Calculated properties

Task: estimate the DFT-LDA result for hcp iridium [P63/mmc] (at 20 GPa).
Answer: mean density of states in a window of roughly ±0.2 eV centred on E_F 1.043 states/eV per atom

Q: What does DFT (PBE) give for HfZrSi2O8 [I-4m2] (remark: doubtful: it includes the strain energy of another functional's geometry)?
A: The ΔH_f is -3.1 eV atom⁻¹.

Q: What does PET-OMat-S (machine-learned potential) give for InGaAl5As7 [Cm]?
A: The average volume per atom is 24 Å³ per atom.

Q: What does DFT (PBE) give for Ta3NbC4 [Cmmm] (under uniaxial strain of -3% in the [010] direction)?
A: The theoretical bandgap energy is 0.0 eV.

Task: estimate the DFT (PBE) result for a nanosheet of Sb2SeTe2 (remark: doubtful).
Answer: IP 5.5 eV

Task: estimate the WC result for GaPO4 [I-4].
Answer: conduction-band effective mass 0.60 m_e

Q: What does PET-OMAD-S (machine-learned potential) give for Li3Zn [Fm-3m]?
A: The average volume per atom is 16 Å³ per atom.

Q: What does MACE-MPA-0+D3(BJ) (machine-learned potential) give for HfZr2SiO8 [I-4]?
A: The elastic constant C44 is 4.93 GPa and the Voigt-Reuss-Hill Poisson ratio ν_VRH is 0.429.

Task: estimate the DFT (PBE) result for Ru2Co2NiSi10 [R3m] (under uniaxial strain of -0.75% in the [0001] direction).
Answer: mean density of states in a window of roughly ±0.4 eV centred on E_F 0.355 states/eV per atom, total energy per atom referenced to zero strain 0.598 meV/atom and uniaxial stress (tension positive) -1.759 GPa

Task: estimate the hybrid DFT (HSE06) result for CsCl-type CsBr [Pm-3m].
Answer: theoretical minimum direct energy gap 5.451 eV
Experimentally, CsBr (Pm-3m) has a band gap of 7.3 eV.

Task: estimate the DFT-LDA result for GeTiO3 [Pm-3m].
Answer: Voigt-Reuss-Hill Poisson ratio ν_VRH 0.307, longitudinal wave speed c_L in a polycrystal 8.143 km s⁻¹, transverse wave speed c_T in a polycrystalline solid 4.296 km s⁻¹ and Debye temperature from elastic constants 641.7 K

Task: estimate the rigid-ion Morse (force field) result for Mg4SnSiO8 [F-43m] (remark: without LO-TO splitting).
Answer: highest phonon wavenumber at q = 0 (without LO–TO splitting) 894 cm-1

Task: estimate the PET-MAD-S 1.6 (machine-learned potential) result for TiGe [Fm-3m] (remark: without LO-TO splitting).
Answer: highest phonon wavenumber at q = 0 (without LO–TO splitting) 303 cm-1

Q: What does CHGNet 0.3.0 (machine-learned potential) give for MgCd2O3 [P3m1]?
A: The elastic constant C44 is 9.95 GPa, the Voigt-Reuss-Hill Poisson ratio ν_VRH is 0.426, the longitudinal wave speed c_L in a polycrystal is 4.473 km s⁻¹, the transverse wave speed c_T in a polycrystalline solid is 1.610 km s⁻¹ and the Debye temperature from elastic constants is 218.3 K.

Task: estimate the PBE+D3(BJ) result for CdI2-type hafnium disulphide (biaxial ε_∥ = -3%, (0001) plane).
Answer: length of lattice vector a 3.497 Å, c-axis length 5.807 Å, density 6.552 g/cm³, average nearest-neighbour interatomic distance 2.519 Å, shortest S–X distance (X in the first shell) 2.519 Å and longest center-to-vertex distance in the S coordination polyhedron 2.519 Å
In experiments on unstrained HfS2 (hexagonal, P-3m1), a = 3.63, c = 5.86 Å and the density is 6.03 g/cm³ (theoretical density).

Task: estimate the PET-OMat-S (machine-learned potential) result for CuMg [Pm-3m] ([001], [110] shear strain component = +0.75%) (remark: without LO-TO splitting).
Answer: highest phonon wavenumber at q = 0 (without LO–TO splitting) 239 cm-1

Q: What does DFT (PBEsol) give for Te (tellurium) [Pm-3m]?
A: The mean density of states in a window of roughly ±0.2 eV centred on E_F is 0.568 states/eV per atom and the average v_F is 15.62 10⁵ m/s.

Task: estimate the PET-OMat-S+D3(BJ) (machine-learned potential) result for ScYO3 [P63/mmc] (at 9 GPa).
Answer: average volume per atom 13 Å³ per atom

Task: estimate the hybrid DFT (HSE06) result for ScNiBi [F-43m] (keeping the YNiBi lattice).
Answer: theoretical bandgap energy 0.3 eV

Q: What does PBEsol+D3 give for In2GaAl2N5 [R3m]?
A: The theoretical minimum direct energy gap is 0.824 eV.

Task: estimate the DFT (PBEsol) result for Zr3Ge3N8 [R3].
Answer: density 5.735 g/cm³, average nearest-neighbour interatomic distance 1.898 Å, length of lattice vector a 9.412 Å, c-axis length 6.834 Å and average distance from the Zr site to its 4 nearest neighbors 2.117 Å

Task: estimate the DFT (PBE) result for RuAu4 [R-3m] (biaxial ε_∥ = +1.5%, (0001) plane).
Answer: average volume per atom 17 Å³ per atom

Task: estimate the DFT (PBEsol) result for hcp Cu [P63/mmc] (started as P-3m1) (remark: doubtful: it includes the strain energy of another functional's geometry).
Answer: energy relative to hcp 0.040 meV/atom

Task: estimate the PET-OMat-S (machine-learned potential) result for Co4B3 [C2/c] (under uniaxial strain of -1.5% in the [010] direction).
Answer: average volume per atom 8 Å³ per atom

Task: estimate the GW (G₀W₀@PBE) result for Ga2PAs [P3m1].
Answer: theoretical bandgap energy 1.4 eV
When Ga2PAs (alloy, F-43m) is measured, the band gap is 2.0 eV (300 K).

Task: estimate the PBEsol+D3(BJ) result for Ga2TeSe [P-6m2] (-2% uniaxial strain along [11-20]).
Answer: theoretical minimum direct energy gap 0.271 eV
Measurements on GaTe0.5Se0.5 (alloy, monoclinic, C2/m) find a band gap of 1.8 eV (nanostructure, photoluminescence).

Q: What does DFT (PBE) give for NaNbO3 (sodium niobium oxide) [Pm-3m]?
A: The theoretical minimum direct energy gap is 2.443 eV.
As measured, NaNbO3 (Pbcm) has a smallest direct gap of 4.45 eV (295 K, spectroscopic ellipsometry).

Task: estimate the DFT (PBEsol) result for a nanosheet of WMoSe4 (in-plane uniaxial ε = +1.5%, ⊥ shortest lattice translation).
Answer: lowest q = 0 optical phonon frequency ν_opt (minus sign if imaginary) 99.96 cm-1

Q: What does HSEsol give for PbSiGe2 [Pm] (67% unlike-species pairs, P1 ordering)?
A: The theoretical bandgap energy is 0.0 eV.

Q: What does PBE+D3 give for SrMg [Pm-3m]?
A: The theoretical bandgap energy is 0.0 eV.

Task: estimate the GW (G₀W₀@LDA) result for wurtzite boron monophosphide [P63mc].
Answer: theoretical bandgap energy 1.8 eV
In experiments on BP (F-43m), the band gap is 2.1 eV (indirect).

Q: What does DFT-LDA give for TaW3Se5Te3 [Pm] (+1.5% uniaxial strain along [100]) (remark: doubtful: the cell may not be fully relaxed)?
A: The mean density of states in a window of roughly ±0.4 eV centred on E_F is 0.296 states/eV per atom.